LDA gives ordered CdTe$_{0.75}$Se$_{0.25}$ (P$\bar{4}$3m) (under biaxial strain of +0.5% in the (111) plane) a theoretical VBM–CBM gap of 0.18 eV.

rigid-ion Morse (force field) gives ordered Mg$_{0.25}$Zn$_{0.75}$O (P3m1) (under biaxial strain of -1.2% in the (0001) plane) an energy relative to the unstrained structure of 1.934 meV per atom and a mean in-plane stress (negative in compression) of -2.244 GPa.

PBEsol gives NbCoSi (P$\bar{6}$2m) a near-Fermi-level density of states (DOS, window half-width ≈ 0.2 eV) of 0.851 states/eV per atom.

MACE-MPA-0 (machine-learned potential) gives wurtzite AlN (P63mc) (+2.4% shear strain between [0001] and [11-20]) an energy relative to the unstrained structure of 1.952 meV per atom and a stress in shear of 2.439 GPa.

PET-OMat-S (machine-learned potential) gives ordered Sr$_{0.5}$Ca$_{0.5}$CuSb (P$\bar{3}$m1) (+1% uniaxial deformation along [0001]) a mean atomic volume of 25.1 Å³ per atom.

r²SCAN gives omeiite (OsAs$_2$) (Pnnm) a mean atomic volume of 17.1 Å³ per atom. Measurements on it find a volume of 16.66 Å³/atom (298 K, diffraction).

SevenNet-0+D3(BJ) (machine-learned potential) predicts that HfPtS$_4$ (P2/m) (+1.5% equibiaxial strain in (100), other strain components zero) has an energy relative to the unstrained structure of 4.074 meV per atom and a mean in-plane stress (negative in compression) of 2.221 GPa.

PBE+D3 gives ordered K$_{1.5}$Na$_{1.5}$Au$_3$As$_2$ (Cm) (remark: doubtful: it includes the strain energy of another functional's geometry) a formation energy per atom of -0.32 eV/atom.